Computed values

Formula	Symmetry	Case	Theory	Result	expt.
MoPt2	Immm	-	DFT (PBE)	density of states within about 0.2 eV of the Fermi energy 0.648 states/eV per atom; average Fermi velocity 5.051 10⁵ m/s	-
monoclinic scandium orthotantalate	P21/c, monoclinic	-	r2SCAN meta-GGA	average electron effective mass 0.68 m_0	-
O3-NaO2Sc	-	-	GW (G0W0@PBE)	calculated energy gap 6.4 eV	-
tetragonal lead ruthenium tantalum oxide (Pb2RuTaO6)	P4/mmm, tetragonal	-	DFT (PBEsol)	atomic volume 13 Å³ per atom	-
ScInO3	R-3	+1% biaxial strain in the (0001) plane, other dimensions held	MACE-MPA-0 (machine-learned potential)	E(ε) − E(0) 2.965 meV/atom; half-trace of the in-plane stress tensor (compression negative) 3.443 GPa	-
LiV5Cu6O12	C2	-	r2SCAN meta-GGA	magnetization M 0.3 μB/atom	-
orthorhombic H2O4Se	P212121, orthorhombic	+0.5% uniaxial strain along [010]	r2SCAN+D3(BJ)	a 4.566 angstrom; lattice parameter b 8.112 angstrom; lattice constant c 8.210 angstrom; mass density 3.167 g/cm³; nearest-neighbor distance averaged over all atoms 1.261 angstrom; shortest bond length from O to its first coordination sphere 1.011 angstrom	H2O4Se (P212121): a = 4.623, b = 8.181, c = 8.542 Å (diffraction, on the paper's own axes); unstrained H2O4Se (P212121): density 2.95 g/cm³ (288 K, printed as specific gravity)
In2AlP2As	Cm	+1% uniaxial strain along [010]	PBE0	calculated energy gap 2.5 eV	-